WC run on B2 CoFe (110) surface, 6.0 Å film finished: magnetic moment per atom = 2.3 Bohr magnetons per atom
DFT-r2SCAN run on GaAs (110) surface, 14.3 Å film finished: mean distance to the closest neighbouring atom = 2.440 Å, geometric slab thickness excluding atomic radii = 12.49 Å, minimum distance between any two atoms = 2.420 Å
HSE06@PBE run on HfSSe in P3m1, nanosheet, 3 layers finished: computed energy gap = 1.4 eV
DFT-PBEsol run on CrBO3 in R-3c, Fe substituting for Cr, 1 in 8 finished: lattice constant a = 4.556 Å, c lattice constant = 14.10 Å, average nearest-neighbor distance at the 6-coordinate dopant site = 1.944 Å, relative change in volume per atom = -1.010 %
DFT-PBEsol run on SrTiO3 in Pm, Bi_Ti defect, 1 in 6 finished: total spin moment per cell = 0.984 Bohr magnetons, largest on-site spin moment = 0.136 Bohr magnetons
DFT-r2SCAN run on D03 Fe3Si (110) surface, 5.9 Å film finished: magnetic moment per atom = 1.9 Bohr magnetons per atom
DFT (LDA) run on Pt2Mo-type VNi2 finished: atomic volume = 11 Å3/atom [lab value: volume 11.57 Å³/atom (diffraction)]
r2SCANh run on Cd3SeS2 in Imm2 finished: computed energy gap = 1.9 eV